Computed values

cesium tin hydride (CsSnH) [Ama2], strained +1.5% in shear between [010] and [100]
functional: r2SCAN+SOC
computed bandgap: 0.8 eV

BaCdPH [P63mc]
functional: HSE06
computed bandgap: 1.7 eV

intermetallic Pt8NiPd [P4/m], +1.6% (001) biaxial strain
functional: HSEsol
computed bandgap: 0.0 eV

Cu2SnSTeSe [P21]
functional: HSE06
computed bandgap: 0.6 eV

intermetallic HfZr3Zn2In2 [I4mm]
functional: PBEsol
computed bandgap: 0.0 eV

Sn3TeS3Se2 [Cm]
functional: r2SCAN+D3(BJ)
computed bandgap: 0.3 eV

MgZnSSe [R3m], at 0.5 GPa
functional: HSE06
computed bandgap: 2.8 eV

lanthanum yttrium oxide (LaYO3) [P3m1], under biaxial strain of -2.25% in the (0001) plane, other dimensions fixed
functional: HSE06
computed bandgap: 5.6 eV

TeO3 [Pnna]
functional: TPSSh
computed bandgap: 2.7 eV
expt.: TeO3 (VF3-type rhombohedral (phase I, beta-TeO3), R-3c): band gap 3.25 eV (powder)

intermetallic Zr4PtAg [P4/mmm]
functional: HSE06
computed bandgap: 0.0 eV

Ge3As4 [P-43m]
functional: TPSS
computed bandgap: 0.2 eV

Co3Al2 [R-3m]
functional: r2SCAN+rVV10
computed bandgap: 0.0 eV

In6NP2As3 [P3m1], +2% biaxial strain in the (0001) plane, other dimensions held
functional: HSE06
computed bandgap: 0.0 eV

yttrium scandium aluminum nitride (YScAlN3) [P3m1], -1.6% [1-100] uniaxial strain
functional: HSE06
computed bandgap: 1.3 eV

intermetallic CuCd [Pnma], keeping the PdCd lattice
functional: HSE06
computed bandgap: 0.0 eV

2H-WSe2 [P63/mmc], +1% uniaxial strain along [11-20]
functional: HSE06+D3(BJ)
computed bandgap: 1.5 eV
expt.: unstrained WSe2 (P63/mmc): band gap 1.2 eV (indirect)

titanium osmium germanide (TiOs2Ge) [Fm-3m]
functional: HSE06
remark: doubtful
computed bandgap: 0.6 eV

Li2PtS2 [Cmc21]
functional: evGW0@PBEsol
computed bandgap: 2.1 eV

Rh2O3(II)-type Ga2O3, -1% (100) biaxial strain
functional: HSE06
computed bandgap: 4.4 eV
expt.: unstrained Ga2O3 (C2/m): band gap 4.9 eV (direct)

manganese nitride (Mn2N) [P63/mmc], +2.4% (0001) biaxial strain
functional: HSE12s
computed bandgap: 0.0 eV

magnesium lead mercury telluride (Mg2PbHgTe4) [P3m1]
functional: r²SCAN
computed bandgap: 1.0 eV

Ag2MgSiO4 [C2/m]
functional: HSE06
computed bandgap: 2.4 eV

rhombohedral MoS2
functional: PBEsol+DMFT
computed bandgap: 1.0 eV

cubic Laves phase ZrNi2
functional: HSE06
computed bandgap: 0.0 eV

magnesium silver tin telluride (MgAg2SnTe4) [I-4], -2.4% [100] uniaxial strain
functional: HSE06
computed bandgap: 1.1 eV

intermetallic Ru2CuNi [Pmm2], keeping the Ru2PtNi lattice
functional: HSE12s+SOC
computed bandgap: 0.0 eV

Sr2HgP2 [I4/mmm]
functional: r²SCAN
computed bandgap: 0.5 eV

lanthanum copper fluoride (LaCu5F8) [I-4m2]
functional: r2SCANh+SOC
computed bandgap: 2.2 eV

orthorhombic perovskite SrPbO3
functional: r2SCAN50
computed bandgap: 3.7 eV
expt.: band gap 1.76 eV (optical)

InAlBP3 [Pmn21]
functional: r²SCAN
computed bandgap: 0.8 eV

MoNi2Ru [P4/mmm]
functional: BEEF-vdW
computed bandgap: 0.0 eV

K3RbPd2H4 [Amm2]
functional: EV93
computed bandgap: 1.1 eV